| crystal | space group | system | method | remark | result | experiment |
|---|---|---|---|---|---|---|
| zinc germanium dinitride (ZnGeN2) | P3m1 | - | DFT-LDA | - | formation energy -0.50 eV per atom | - |
| cinnabar mercury(II) telluride | - | +2% (0001) biaxial strain | DFT (PBEsol) | - | hole mass (harmonic mean over directions) 1.075 m_e; energy relative to the unstrained cell 3.212 meV/atom; mean in-plane stress, positive in tension 0.871 GPa | unstrained HgTe (F-43m): hole mass 0.42 m_e (from low-temperature measurements) |
| sodium bismuth disulfide (NaBiS2) | I4_1/amd | -2% (001) biaxial strain | DFT (PBEsol) | - | volume 22.2 Å³ per atom | - |
| BaCdBiF | P4/nmm | - | PET-MAD-S 1.6 (machine-learned potential) | - | shear modulus (Hill average) 17.01 GPa; Young's modulus (Hill average) 43.99 GPa; elastic constant C11 78.08 GPa; elastic constant C12 13.92 GPa; elastic constant C13 28.75 GPa; elastic constant C33 35.85 GPa | - |
| MnNaF5 | C2/c | - | PBE+U | - | net magnetic moment 0.43 μB per atom | - |
| cubic SrTiO3 | Pm-3m | - | PBE0 | - | theoretical band gap 4.08 eV | band gap 3.27 eV (perovskite) |
| HgPNI2 | Amm2 | - | GLLB-SC | doubtful: the k-points may have missed a band edge, or a crossing of bands | mean electron effective mass 0.84 electron masses | - |
| LaRu3As2 | P6/mmm | - | LAK | - | density of states within about 0.2 eV of the Fermi level 0.590 states/eV per atom | - |
| BiSbSe3 | Pnma | - | RPBE | - | theoretical band gap 0.84 eV | - |
| SnZrSe4 | P-3m1 | -1.2% (0001) biaxial strain | PBE+D3(BJ) | - | strain normal to the (0001) plane 0.739 % | - |
| In6SbAs5 | P3m1 | - | r2SCAN+D3(BJ) | doubtful: it includes the strain energy of another functional's geometry | formation energy -0.33 eV per atom | - |
| Zr2SiN4 | I-42d | - | HSE06@PBE | - | theoretical band gap 2.60 eV | - |